Computed values

| compound | space group | system | functional | remark | V/N [Å^3/atom] | observed |
|---|---|---|---|---|---|---|
| Au2BrI | P-421m | -1% uniaxial deformation along [110] | rVV10 | - | 30 | - |
| InGa4Sb2P3 | Cm | - | DFT (r2SCAN) | - | 24 | - |
| HfNbSi2C4 | P3m1 | -1.5% biaxial strain in the (0001) plane | mBEEF | - | 12 | - |
| Zr3SSe5 | P3m1 | - | r²SCAN+D3(BJ) | - | 25 | - |
| Sc8Zr2ZnHg | I4/mmm | -1% uniaxial deformation along [110] | PET-OMAD-S (machine-learned potential) | - | 22 | - |
| Co2Si | Fm-3m | - | HISS | doubtful | 12 | Co2Si (Pnma): volume = 10.89 Å³/atom (diffraction) |
| Na2YBiSe4 | P2/m | - | DFT (r2SCAN) | - | 26 | - |
| Zr3PdPt2Zn3In3 | Imm2 | - | hybrid DFT (HSE06) | - | 18 | - |
| PtTeO3 | P21/m | - | rVV10 | - | 16 | - |
| Hg2Zn3S5 | R3m | +2% uniaxial deformation along [11-20] | Stillinger-Weber (force field) | - | 22 | - |
| SrTe | P63/mmc | - | DFT (r2SCAN) | - | 38 | - |
| BaLaIr2Ge6 | Amm2 | - | DFT (PBEsol) | - | 20 | - |
| In4P3Sb | Pmm2 | - | HSE12s | - | 28 | - |
| Mg4Mn4Si3Ge | I4mm | - | DFT (r2SCAN) | not the ground state | 16 | - |
| BaSr5Se3Te3 | Cm | - | DFT (r2SCAN) | - | 35 | - |
| NiAs-type AlAs | P63/mmc | - | hybrid DFT (HSE06) | - | 18 | AlAs (F-43m): volume = 22.67 Å³/atom (diffraction) |
| cubic double perovskite Ba2ScTaO6 | - | - | DFT (r2SCAN) | - | 14 | - |
| Ba2Sc2P2N | I4/mmm | - | SevenNet-l3i5 (machine-learned potential) | - | 27 | - |
| Hg4SSe2Te | Cmmm | - | DFT (PBEsol) | - | 23 | - |
| Sc4Mn5RuSn2 | C2/m | - | DFT (PBEsol) | - | 16 | - |
| Ti2SbP | P63/mmc | - | PET-OMAD-S (machine-learned potential) | - | 17 | - |
| Sn2GeSi5 | Cmm2 | - | r²SCAN+SOC | - | 24 | - |
| SrMg3S4 | Cmmm | - | DFT (r2SCAN) | - | 20 | - |
| TiGaB | P-6m2 | - | DFT (r2SCAN) | - | 12 | - |
| CoPd3Ni8 | C2/m | - | EAM (force field) | - | 12 | - |
| Ga5P4Sb | R3m | external pressure of 4.5 GPa | SG4 | - | 20 | - |
| AgAuAlGaSe4 | I-4 | - | DFT (PBEsol) | - | 24 | - |
| BaRuNiAs2 | I-4m2 | - | hybrid DFT (HSE06) | - | 20 | - |
| VRu2Si | Fm-3m | at 7.5 GPa | DFT (r2SCAN) | not the ground state | 13 | - |
| PtAg5 | Cmmm | - | hybrid DFT (HSE06) | - | 17 | - |
| V2GaC | R3m | - | PET-OMat-S (machine-learned potential) | - | 12 | - |
| PbGe9 | I-4m2 | - | vdW-DF-cx | - | 25 | - |